{"compound": "cubic Be1 O1", "space_group": "No. 216", "measured": "Be1 O1 (wurtzite, P63mc): band gap 10.6 eV", "method": "MS-B86bl", "theoretical band gap [eV]": 7.35}
{"compound": "trigonal S1 Se3 Sn1 Zr1", "space_group": "No. 156", "method": "r2SCAN+D3(BJ)-ATM", "volume [Å³ per atom]": 25.5}
{"compound": "cubic Au1 Cu3 N1", "space_group": "No. 221", "method": "optB88-vdW", "volume [Å³ per atom]": 12.4}
{"compound": "cubic Au1 Ga1 Zr1", "space_group": "No. 216", "system": "uniaxial [001] strain of +1.5%", "method": "DFT-r2SCAN", "density [g/cm³]": 9.635, "mean distance to the nearest neighbour [Å]": 2.716, "shortest distance from Au to its first shell of neighbours [Å]": 2.716, "longest distance from Au to its first shell of neighbours [Å]": 2.716, "mean transverse strain [%]": -0.544}
{"compound": "rhombohedral Cd1 Hg3 S5 Zn1", "space_group": "No. 160", "system": "pressurized to 2 GPa", "method": "AM05", "remark": "doubtful: the gap is so narrow that the bands may be crossed or inverted", "theoretical smallest direct gap [eV]": 0.081}
{"compound": "rhombohedral Ca1 F6 Mn1", "space_group": "No. 148", "system": "+1.5% biaxial strain parallel to (0001), zero out-of-plane strain", "method": "DFT-HSE06", "net moment [μB per atom]": 0.38}
{"compound": "orthorhombic Mg1 Se6 Ta2", "space_group": "No. 44", "method": "DFT-PBEsol", "remark": "without LO-TO splitting", "top optical phonon [cm⁻¹]": 282}
{"compound": "orthorhombic Ag1 Ba1 Ca1 Cd1", "space_group": "No. 38", "method": "DFT-HSE06", "density of states within about 0.2 eV of the Fermi level [states/eV per atom]": 0.629, "mean Fermi velocity [10⁵ m/s]": 4.559}
{"compound": "NaSr2InI2Br4", "space_group": "P1", "system": "at 0.5 GPa", "method": "DD-r2SCANH", "theoretical smallest direct gap [eV]": 5.233}
{"compound": "monoclinic Pb5 S1 Se1 Te3", "space_group": "No. 8", "method": "rMS-RPBEl", "theoretical smallest direct gap [eV]": 0.903}
{"compound": "monoclinic Cu5 In1", "space_group": "No. 12", "method": "DFT-r2SCAN", "volume [Å³ per atom]": 13.1}
{"compound": "hexagonal Ag1 Al2 Ni1 Ti2", "space_group": "No. 187", "method": "DFT-PBEsol", "bulk modulus [GPa]": 134}
{"compound": "trigonal Au1 In1 Pd3 Sn1", "space_group": "No. 156", "method": "DFT-r2SCAN", "density of states within about 0.2 eV of the Fermi level [states/eV per atom]": 0.381, "Drude plasma energy (mean over directions) [eV]": 6.933, "Drude plasma energy (in the basal plane) [eV]": 7.257, "Drude plasma energy (along c) [eV]": 6.232, "resistivity times mean free path, ρλ (mean over directions) [10⁻¹⁶ Ω m²]": 9.523, "resistivity times mean free path, ρλ (in the basal plane) [10⁻¹⁶ Ω m²]": 8.959}
{"compound": "tetragonal Co1 Fe1 Pt2", "space_group": "No. 123", "method": "EAM (force field)", "highest zone-centre vibration of the computed cell [cm⁻¹]": 239.5}
{"compound": "hexagonal Be1 Na1 P1", "space_group": "No. 194", "method": "DFT-HSE06", "theoretical band gap [eV]": 2.17}
{"compound": "cubic Mg1 Pd1 Rh1 Y1", "space_group": "No. 216", "method": "PBEsol+DMFT", "theoretical band gap [eV]": 0.00}
{"compound": "Rb2LuGaCl6", "space_group": "R-3", "method": "optB88-vdW", "highest zone-centre vibration of the computed cell [cm⁻¹]": 278.8}
{"compound": "orthorhombic Pd3 Sn1", "space_group": "No. 59", "method": "r2SCAN-L", "density of states within about 0.2 eV of the Fermi level [states/eV per atom]": 0.388}
{"compound": "B3 BeTe", "measured": "bulk modulus 66.8 GPa", "method": "DFT-r2SCAN", "bulk modulus [GPa]": 60}
{"compound": "fluorite-type PtAl2", "system": "uniaxial [111] strain of +1.2%", "method": "DFT-HSE06", "remark": "without LO-TO splitting", "top optical phonon [cm⁻¹]": 294}
{"compound": "orthorhombic N2 Nb2 Ru1 Ti1", "space_group": "No. 44", "method": "DFT-HSE06", "energy of formation [eV per atom]": -0.84}
{"compound": "hexagonal Ge1 Ir1 Ti1", "space_group": "No. 187", "method": "DFT-r2SCAN", "lattice constant a [Å]": 4.252, "lattice constant c [Å]": 2.868, "density [g/cm³]": 11.56, "mean distance to the nearest neighbour [Å]": 2.584}
{"compound": "rutile-type ZrO2", "space_group": "No. 136", "system": "pressurized to 6 GPa", "measured": "ZrO2 (monoclinic, P21/c) at ambient pressure: smallest direct gap 5.3 eV (electron energy loss spectroscopy)", "method": "HSEsol", "theoretical smallest direct gap [eV]": 5.322}
{"compound": "MnGa2", "space_group": "P6/mmm", "method": "PET-OMat-S (machine-learned potential)", "remark": "doubtful: it relaxed to a cell whose proportions differ from the given one's by over 8%", "volume [Å³ per atom]": 15.1}